Ta2Mo2CN3 in Pm by r2SCAN meta-GGA => average volume per atom 10.5 A^3/atom
digallium tritelluride in I4_1md by r2SCAN meta-GGA => average volume per atom 35.8 A^3/atom
CsKAuP in P2_1/m by HSE06 hybrid DFT => average volume per atom 32.3 A^3/atom
TiMoGeC3 in P3m1, under biaxial strain of +1.6% in the (0001) plane by HSE06 hybrid DFT => average volume per atom 12.7 A^3/atom
Mo2N in P-31m by PET-MAD-S 1.6 (machine-learned potential) => average volume per atom 12.1 A^3/atom [expt.: Mo2N (I41/amd): volume 11.76 Å³/atom (diffraction)]
PdAuPtSn2 in P3m1 by PET-OMat-S (machine-learned potential) => average volume per atom 20.2 A^3/atom
Hf3Se2 in I4/mmm by r2SCAN+D3(BJ) => average volume per atom 21.0 A^3/atom
Cu2SiSe3 in Cc by HSE06 hybrid DFT => average volume per atom 21.0 A^3/atom
Ba2SrCl6 in P-62m by PET-OMAD-S+D3(BJ) (machine-learned potential) => average volume per atom 25.8 A^3/atom
ZrCu3S4 in P-43m by r2SCAN meta-GGA => average volume per atom 21.3 A^3/atom
RbNa2Bi in Fm-3m by r2SCAN+D3(BJ) => average volume per atom 31.0 A^3/atom
iron digermanide in P4_2/mnm by r2SCAN meta-GGA => average volume per atom 16.4 A^3/atom
Mg2LaNbO6 in R3 by r2SCAN meta-GGA => average volume per atom 12.0 A^3/atom
K2PbZnF6 in Fm-3m by PET-MAD-S 1.6+D3(BJ) (machine-learned potential) => average volume per atom 16.8 A^3/atom
MgSc2Se4 in R-3m by rVV10 => average volume per atom 28.0 A^3/atom
germanium(IV) sulfide in Pnnm by DFT-LDA => average volume per atom 19.8 A^3/atom [expt.: GeS2 (I-42d): volume 22.88 Å³/atom (diffraction)]
AlB3N4 in P-4m2 by WC => average volume per atom 6.9 A^3/atom
TiPd7 in Fm-3m by SevenNet-l3i5 (machine-learned potential) => average volume per atom 15.4 A^3/atom
ZrSeHI in Cm by r2SCAN+D3(BJ) => average volume per atom 20.8 A^3/atom
full-Heusler VRu2Si by DFT (PBEsol) (remark: not the ground state) => average volume per atom 12.7 A^3/atom
Cd2Zn4SeS5 in P1, uniaxially strained by +1% along [001] by Stillinger-Weber (force field) => average volume per atom 22.1 A^3/atom
Ta2Co in I4/mcm, under biaxial strain of -3% in the (001) plane by DFT (PBEsol) => average volume per atom 14.5 A^3/atom [expt.: unstrained Ta2Co (I4/mcm): volume 15.49 Å³/atom (diffraction)]
ordered Ba0.25Sr0.75NiSi in I4mm, under biaxial strain of +1.5% in the (100) plane by DFT (PBEsol) => average volume per atom 23.8 A^3/atom
ScYSe3 in P2_1/m by HSE06 hybrid DFT => average volume per atom 27.0 A^3/atom